NbCo6Ag5 [Cmmm, no. 65]
functional: GGA-PBEsol
speed of sound (longitudinal, polycrystalline): 5.013 km/s
transverse wave speed cT in a polycrystalline solid: 2.564 km/s
Debye characteristic temperature from elastic data: 358.9 K

Rb3RhH6 [Fm-3m]
functional: PET-MAD-S 1.6 (machine-learned potential)
speed of sound (longitudinal, polycrystalline): 3.694 km/s
transverse wave speed cT in a polycrystalline solid: 2.218 km/s
Debye characteristic temperature from elastic data: 288.5 K

TiNiCo2 [P4/mmm], on the lattice of TiRhCo2
functional: GGA-PBEsol
speed of sound (longitudinal, polycrystalline): 5.953 km/s
transverse wave speed cT in a polycrystalline solid: 3.360 km/s
Debye characteristic temperature from elastic data: 487.3 K

CdZrCu4 [F-43m, no. 216]
functional: PET-OMAD-S (machine-learned potential)
speed of sound (longitudinal, polycrystalline): 4.818 km/s
transverse wave speed cT in a polycrystalline solid: 2.581 km/s
Debye characteristic temperature from elastic data: 355.7 K

IrGe [P6_3/mmc, no. 194]
functional: r²SCAN
speed of sound (longitudinal, polycrystalline): 4.764 km/s
transverse wave speed cT in a polycrystalline solid: 2.382 km/s
Debye characteristic temperature from elastic data: 314.7 K
experiment: IrGe (orthorhombic MnP-type, Pnma): Debye temperature = 158 K (ceramic, calorimetric, low-temperature specific heat fit below 6 K)

Pd [Fm-3m]
functional: GFN1-xTB (tight binding)
speed of sound (longitudinal, polycrystalline): 3.791 km/s
transverse wave speed cT in a polycrystalline solid: 0.857 km/s
Debye characteristic temperature from elastic data: 116.1 K
experiment: longitudinal speed of sound = 4540 m/s (fcc, 293 K), transverse speed of sound = 1.958 km/s (298 K, quasi-isotropic), Debye temperature = 275 K (fcc, 298 K, calorimetric)

InNiSb [F-43m, no. 216]
functional: SevenNet-0 (machine-learned potential)
speed of sound (longitudinal, polycrystalline): 3.695 km/s
transverse wave speed cT in a polycrystalline solid: 1.459 km/s
Debye characteristic temperature from elastic data: 180.1 K

strontium hexaboride [Pm-3m, no. 221]
functional: PET-OMat-S (machine-learned potential)
speed of sound (longitudinal, polycrystalline): 9.388 km/s
transverse wave speed cT in a polycrystalline solid: 5.786 km/s
Debye characteristic temperature from elastic data: 866.6 K
experiment: Debye temperature = 889 K